Simulation summary

With PBEsol, we obtain for Cu₅Sn in P2/m, #10 (remark: doubtful: it relaxed to a cell whose proportions differ from the given one's by over 8%) a calculated VBM–CBM gap of 0.00 eV. Experimentally, Cu5Sn (phase not stated) has a band gap of 0 eV (metallic, no gap).

Calculations on Sr₂YAlAg₂Se₆ in Cm, #8 with r2SCAN-L yield a calculated VBM–CBM gap of 0.88 eV.

With optB86b-vdW, we obtain for CrB-type niobium monoboride (+3% biaxial strain in the (010) plane) a calculated VBM–CBM gap of 0.00 eV. When unstrained NbB (Cmcm) is measured, the band gap is 0 eV (a metal, no gap).

With PBE0, we obtain for NaGeAs in R3m a calculated VBM–CBM gap of 1.39 eV.

Calculations on ordered AlP₀.₅Sb₀.₅ in R3m, #160 (-1.2% biaxial strain in the (0001) plane) with HSE06 yield a calculated VBM–CBM gap of 0.98 eV.

With HSE03, we obtain for Co₂NiAl in P4/mmm, #123 (-1% uniaxial strain along [110]) a calculated VBM–CBM gap of 0.00 eV.

With GW (G0W0 from HSE06), we obtain for B2AsSb in R3m a calculated VBM–CBM gap of 1.35 eV.

With LDA, we obtain for KTaO₃ (potassium tantalum oxide) in Pm3̄m, #221 (+1.2% uniaxial strain along [001]) a calculated VBM–CBM gap of 2.04 eV. In the lab, KTaO3 (Pm-3m) shows a band gap of 3.6 eV (n-type).

Calculations on AgZrTa in Cmme with LDA yield a calculated VBM–CBM gap of 0.00 eV.

Calculations on Ti₄W in I4/m, #87 with HSEsol yield a calculated VBM–CBM gap of 0.00 eV.

With HSE06, we obtain for TiMo in Cmme a calculated VBM–CBM gap of 0.00 eV.

With LDA, we obtain for Sc2In2AlN5 in R-3m a calculated VBM–CBM gap of 1.28 eV.

Calculations on TaTiN₂ in Cmc2₁, #36 (on the lattice of TaWN2) with HSE06 yield a calculated VBM–CBM gap of 0.00 eV.

With mBEEF, we obtain for LiNbOsSn in F4̄3m, #216 a calculated VBM–CBM gap of 0.49 eV.

With r2SCAN, we obtain for BeCdSeTe in Pmm2, #25 (+0.5% uniaxial strain along [001]) a calculated VBM–CBM gap of 1.44 eV.

With OFR2, we obtain for ordered AgAlS₀.₅Se₁.₅ in C2, #5 (+2.4% uniaxial strain along [100]) a calculated VBM–CBM gap of 1.52 eV.